SevenNet-0 (machine-learned potential) predicts that tetragonal Pb<sub>2</sub>SnTiO<sub>6</sub> (P4/mmm) (remark: without LO-TO splitting) has an ω<sub>max</sub>(Γ) of 715 cm^-1. Tersoff (force field) predicts that tetragonal Ge<sub>2</sub>Si (I-4m2) (+1% (001) biaxial strain) (remark: without LO-TO splitting) has an ω<sub>max</sub>(Γ) of 438 cm^-1. Experiment gives RbCl (Fm-3m) a highest zone-centre phonon of 118 cm⁻¹ (film, far-infrared transmission). DFT-PBE gives rock-salt RbCl (constrained to the KCl lattice) (remark: without LO-TO splitting) an ω<sub>max</sub>(Γ) of 143 cm^-1. SevenNet-0 (machine-learned potential) predicts that tetragonal CrTaN<sub>2</sub> (P4/mmm) (remark: without LO-TO splitting) has an ω<sub>max</sub>(Γ) of 450 cm^-1. PET-OMat-S (machine-learned potential) gives rhombohedral Ga<sub>5</sub>Sb<sub>3</sub>Bi<sub>2</sub> (R3m) (remark: without LO-TO splitting) an ω<sub>max</sub>(Γ) of 204 cm^-1. Measurements on CuInS2 (I-42d) find a highest zone-centre phonon of 328 cm⁻¹ (infrared spectroscopy). DFT-PBE predicts that trigonal CuInS<sub>2</sub> (P3m1) (remark: without LO-TO splitting) has an ω<sub>max</sub>(Γ) of 313 cm^-1. As measured, unstrained CdF2 (Fm-3m) has a highest zone-centre phonon of 315 cm⁻¹ (300 K, Raman scattering). DFT-PBE predicts that cubic CdF<sub>2</sub> (under biaxial strain of +2% in the (111) plane, other dimensions fixed) (remark: without LO-TO splitting) has an ω<sub>max</sub>(Γ) of 268 cm^-1. DFT (LDA) predicts that trigonal ordered Hf<sub>0.5</sub>Zr<sub>0.5</sub>S<sub>2</sub> (P-3m1) (+3% (0001) biaxial strain) (remark: without LO-TO splitting) has an ω<sub>max</sub>(Γ) of 327 cm^-1.